Simulation summary

1. Cu₂SiTe₃ in Cc, (101) surface plane: r2SCAN+rVV10 (remark: may be polar) surface energy γ 0.5 J/m²
2. Ga₃Fe₂Mn in Cmmm, (131) surface plane: RPBE DFT (RPBE) adsorption energy for O* -0.05 eV
3. ordered In₀.₂₅Al₀.₇₅P in P4̄3m: HSE06 calculated band gap E_g 2.4 eV
4. SrZnBi2 in I4/mmm, (105) surface: PBEsol vacuum work function 3.7 eV
5. Zr3BN in Cmcm, (001) surface: r2SCAN surface energy γ 2.1 J/m²
6. chalcopyrite MgSiP₂ in I4̄2d: r2SCAN+rVV10 Wulff shape elongation 1, particle flatness (Wulff model) 1.05, percentage area of the main crystallographic form in the equilibrium habit 56 %, mean surface energy of the equilibrium morphology 1.04 J/m², formation energy ΔE_f for a 5 nm crystallite -0.342 eV/atom, degree of sphericity of the equilibrium crystal habit 0.92
7. c-In₂O₃, carriers: electrons, level: amset, length: 16, thickness: 5, oxide: 1, gates: 2, supply: 0.7, off: -8: r2SCAN n-FET subthreshold swing 67 mV per decade, DIBL (n-type device) 41 mV/V, longitudinal electron mobility μ_n in the channel 434 cm2/V·s, 1/τ_POP of channel electrons 18.6 per ps
8. Be₃W in R3̄m: r2SCAN volume per atom 10 Å3/atom
9. G-phase Ni₁₆Mg₆Si₇: HSE06 calculated band gap E_g 0.0 eV
10. Ga₂Pd₃Ba in P6/mmm: r2SCAN with the RPA's correction RPA-corrected average energy of a set of vacancies 1.25 eV
11. ZnK₄As₂ in R3̄m: HSE06+D3 magnetic moment 0.0 μB/atom
12. RbNdW2O8 in C2/c, neutral O vacancy: r2SCAN (remark: 4f moments left out) net moment change per monovacancy (ΔM_vac) 0.00 μB
13. In3AlP4 in I-42m: r2SCAN+rVV10 volume per atom 24 Å3/atom
14. Bi₃SbS₆ in P2₁/m: r2SCAN+rVV10 pressure coefficient dν/dP of the highest optical mode at Γ -3.21 cm⁻¹ per GPa, mode Grüneisen parameter γ_i for the highest zone-centre optical mode -0.34, pressure coefficient of the highest-frequency Raman mode -2.77 cm⁻¹ per GPa, lowest Grüneisen coefficient of Brillouin-zone-centre vibrations with frequencies exceeding 50 cm⁻¹ -0.34, bulk modulus B under hydrostatic conditions 32 GPa, frequency of the highest optical mode at q = 0 neglecting LO–TO splitting 304 cm-1
15. HgCd2Te2Se in Cmc21, neutral Cd vacancy: r2SCAN+rVV10 net moment change per monovacancy (ΔM_vac) 0.00 μB
16. InNaTe₂ in I4/mcm: r2SCANh volume per atom 32 Å3/atom [experiment: volume = 31.53 Å³/atom (diffraction)]
17. VIn₃O₇ in P2₁/c: r2SCAN+U bulk modulus 118 GPa
18. Pt₅TaTi₂ in Ibam: r2SCAN enthalpy of formation -0.9 eV/atom
19. NiMgGe₂O₆ in C2/c, (110) surface plane: r2SCAN+U VBM depth below vacuum 7.0 eV
20. V3Te4 in C2/m: r2SCAN volume per atom 25 Å3/atom [experiment: volume = 22.29 Å³/atom (diffraction)]
21. GaCdAgTe₃ in Cm: r2SCANh calculated band gap E_g 0.8 eV
22. L12 TaRh3 in Pm-3m: r2SCAN volume per atom 14 Å3/atom [experiment: volume = 14.38 Å³/atom (diffraction)]
23. Ag4HgGe2S7 in Cc, (010) surface: the study of adsorption in HSE06 (starting from r2SCAN's structures) E_ads of CO (HSE06) -0.28 eV
24. BiAu₄P₁₀ in R3m: r2SCAN magnetic moment 0.0 μB/atom